Computed values

DFT (PBEsol) run on magnesium sulphide (MgS) (P63mc, hexagonal) finished: ΔH_f = -1.43 eV per atom; vs measured: MgS (Fm-3m): formation enthalpy -346 kJ/mol (298.15 K)
DFT (PBE) run on Y3Co9Ni4B2 (P6/mmm) finished: calculated E_g sampled on the k-grid (possibly larger than the full-zone gap, set to 0 when less than 0.1 eV) = 0.00 eV
PET-OMat-S (machine-learned potential) run on CdMgS2 (R3m, rhombohedral), +1% biaxial strain in the (0001) plane finished: V/N = 24.9 A^3/atom
DFT (PBEsol) run on galena (lead sulphide) (Fm-3m, cubic), +1.5% uniaxial strain along [001] finished: V/N = 26.0 A^3/atom; vs measured: unstrained PbS (Fm-3m): volume 26.06 Å³/atom (250 K, diffraction)
MACE-MPA-0+D3(BJ) (machine-learned potential) run on LaScIn2O6 (P-3m1) finished: G_VRH = 48.17 GPa, VRH Young's modulus = 130.1 GPa, elastic stiffness c11 = 209.6 GPa, elastic stiffness c12 = 130.0 GPa, elastic stiffness c13 = 111.5 GPa, elastic stiffness c33 = 189.1 GPa
DFT (PBEsol) run on Cd5S2SeTe2 (R3m, rhombohedral), -2.25% uniaxial strain along [0001] (remark: without LO-TO splitting) finished: maximum zone-center phonon frequency (no LO-TO splitting) = 280 cm^-1
MACE-MPA-0 (machine-learned potential) run on HgS2SeZn2 (Cm, monoclinic) (remark: without LO-TO splitting) finished: maximum zone-center phonon frequency (no LO-TO splitting) = 290 cm^-1
GLLB-SC run on MoSe4W (P-6m2, hexagonal), +1% biaxial strain in the (0001) plane finished: reciprocal of the direction-averaged inverse hole effective mass = 0.887 mₑ
DFT-LDA run on GeN4Si2 (Cc, monoclinic) finished: average electron effective mass = 0.63 mₑ
SevenNet-l3i5 (machine-learned potential) run on C2HfMo (R-3m, rhombohedral) finished: ΔH_f = -0.51 eV per atom
RPBE run on rock-salt TiN (Fm-3m) finished: V/N = 9.7 A^3/atom; vs measured: volume 9.49 Å³/atom (diffraction)
DFT (PBE) run on Cd6Hg2MgZnTe10 (Pm), +2% biaxial strain in the (001) plane finished: first-shell Te bond distance (max.) = 2.918 angstrom, perpendicular strain ε_⊥ along the (001) normal = -1.481 %